Calculated properties

Formula & Space group & Case & lab value & Method & Remark & Result \\
\hline
(0001)-oriented ε-iron surface & - & thickness t = 9.6 Å & - & GGA-PBEsol & doubtful & mean nearest-neighbour (NN) spacing 2.338 Å; z$_{max}$ − z$_{min}$ of the slab's atomic positions 7.580 Å; separation of the closest pair of atoms 2.325 Å \\
rhombohedral GaInS$_2$ & R3m, No. 160 & freestanding sheet, 3-layer-thick film & - & GGA-PBEsol & doubtful & IP 6.25 eV \\
CsCl-type RuSi & Pm-3m & (110) surface, 8.2 Å film & - & GGA-PBEsol & - & mean nearest-neighbour (NN) spacing 2.475 Å; z$_{max}$ − z$_{min}$ of the slab's atomic positions 6.221 Å; separation of the closest pair of atoms 2.429 Å \\
(110)-oriented tetragonal niobium phosphide surface & I4$_1$md, No. 109 & thickness t = 7.1 Å & - & PET-OMAD-S (machine-learned potential) & - & surface energy 2.39 J/m² \\
monoclinic NbVSe$_4$ & P2/m, No. 10 & - & - & PBE+D3(BJ) & - & atomic volume 19.9 A^3/atom \\
monoclinic Al$_3$Ga$_4$ScN$_8$ & Pm, No. 6 & neutral missing Ga atom ($\mathrm{v_{Ga}}$) (site 1 of 4), 32 atoms per supercell, pure elements as reference & - & GGA-PBEsol & doubtful: the cell, or its vacuum, may be too small for this result & ΔE$_f$ 7.02 eV \\
TiPtSe4 & P-3m1 & neutral Se vacancy (next to 3 Ti), 24-atom cell & - & GGA-PBEsol & - & density of states within about 0.4 eV of the Fermi energy 0.457 states/eV per atom \\
cubic CaTe$_2$ & Pa$\bar{3}$, No. 205 & - & - & GLLB-SC & - & conduction-band effective mass 1.03 m_e \\
(001)-oriented monoclinic hafnium oxide surface & P2$_1$/c, No. 14 & thickness t = 10.6 Å & HfO2 (phase not stated): electron affinity = 2.7 eV & GGA-PBE & - & electron affinity (EA) 2.86 eV \\
monoclinic In$_2$Al$_3$P$_3$Sb$_2$ & Cm, No. 8 & - & - & GGA-PBEsol & doubtful & hole eff. mass (directional harmonic avg.) 0.188 m_e \\
(11$\bar{2}$0)-oriented rhombohedral B$_2$NP surface & R3m, No. 160 & thickness t = 8.7 Å & - & HSEsol & - & IP 5.33 eV \\
FeCo & - & (100)-cut slab, ca. 8 Å thick, outermost iron exchanged for manganese & - & LDA & doubtful & degree of spin polarisation around E$_F$ -66.19 % \\
(100)-oriented orthorhombic Nb$_2$AsP surface & Imm2, No. 44 & thickness t = 6.8 Å & - & GGA-PBE & - & calculated band gap 0.00 eV \\
CuPt-ordered Ga2PAs & R3m & - & Ga2PAs (alloy, F-43m): band gap = 2.0 eV (300 K) & r²SCAN & - & calculated width of the largest electronic gap close to E$_F$ 1.515 eV; calculated HOMO-LUMO gap 1.515 eV \\
monoclinic antimony trisulfide & C2/m, No. 12 & freestanding sheet, 2-layer-thick film & - & HSE03 & - & electron affinity (EA) 4.71 eV \\
monoclinic Cu$_2$Rb$_2$Cl$_3$Br$_3$ & Cm, No. 8 & - & - & GGA-PBEsol & - & mean separation ⟨d⟩ between rubidium and its 11 closest neighbors 3.547 Å \\
(11$\bar{2}$0)-oriented rhombohedral Cu$_3$AgPt surface & R3m, No. 160 & thickness t = 8.2 Å & - & r²SCAN & doubtful & density of states within about 0.2 eV of the Fermi energy 0.431 states/eV per atom \\
Bi$_4$SSe$_5$ & - & freestanding sheet & - & PBE+D3 & doubtful & IP 5.88 eV \\
(110)-oriented tetragonal thorium tetrachloride surface & I4$_1$/amd, No. 141 & thickness t = 17.9 Å & - & rev-vdW-DF2 & - & IP 8.29 eV \\
(100)-oriented monoclinic AlGaO$_3$ surface & - & thickness t = 17.7 Å & AlGaO3 (alloy, R-3c): band gap = 6.45 eV (film, XPS energy-loss onset) & PBE+D3(BJ) & - & calculated band gap 3.03 eV \\
(11$\bar{2}$0)-oriented trigonal In$_3$NPAs surface & P3m1, No. 156 & thickness t = 8.0 Å & - & GGA-PBEsol & - & mean nearest-neighbour (NN) spacing 2.335 Å; z$_{max}$ − z$_{min}$ of the slab's atomic positions 7.162 Å; separation of the closest pair of atoms 2.083 Å \\
SrRuO3 & Imma & K substituting for Sr, 1 in 6 & - & MACE-MPA-0 (machine-learned potential) & - & ΔE$_{sub}$ 2.94 eV \\
cubic holmium nitride & Fm$\bar{3}$m, No. 225 & - & volume = 14.44 Å³/atom (diffraction) & PET-OMat-S (machine-learned potential) & not the ground state & atomic volume 14.5 A^3/atom \\
InAlPSb & R3m & Se substituting for Sb, 1 in 7 & - & GGA-PBE & doubtful & density of states within about 0.4 eV of the Fermi energy 0.155 states/eV per atom \\
hexagonal NbTaSc$_2$N$_4$ & P$\bar{6}$m2, No. 187 & - & - & GGA-PBE & - & lowest optical phonon frequency at Γ (imaginary shown as negative) 114.0 cm-1 \\
(110)-oriented c-boron phosphide surface & - & thickness t = 6.4 Å & - & HSE & - & IP 6.33 eV \\
ScVB2 & Pmn21 & (100) surface, 6.1 Å film & - & PET-OMAD-S (machine-learned potential) & - & surface energy 2.78 J/m² \\
(110)-oriented chalcopyrite zinc tin antimonide surface & - & thickness t = 8.9 Å & bulk ZnSnSb2 (chalcopyrite, I-42d): band gap = 0.4 eV (298 K) & revPBE+D3(BJ) & doubtful: the gap is so narrow that the bands may be crossed or inverted & calculated band gap 0.14 eV \\
trigonal Pt$_2$TaS$_4$Se$_2$ & P$\bar{3}$m1, No. 164 & I on the Se site ($\mathrm{I_{Se}}$), 1/8 substitution & - & vdW-DF-C09 & doubtful: it includes the strain energy of another functional's geometry & ΔE$_{sub}$ 0.20 eV \\
WVS4 & P-6m2 & - & - & PBE+D3(BJ) & - & bulk modulus B 60 GPa \\
tetragonal ZnCa$_4$O$_5$ & I4/m, No. 87 & - & - & GGA-PBE & - & lattice parameter along the a axis 7.476 Å; c 4.785 Å \\
trigonal Ti$_2$HfN$_3$ & P$\bar{3}$m1, No. 164 & F on the N site ($\mathrm{F_{N}}$) (next to 6 Ti), 1/12 substitution & - & LDA & - & density of states within about 0.4 eV of the Fermi energy 0.407 states/eV per atom \\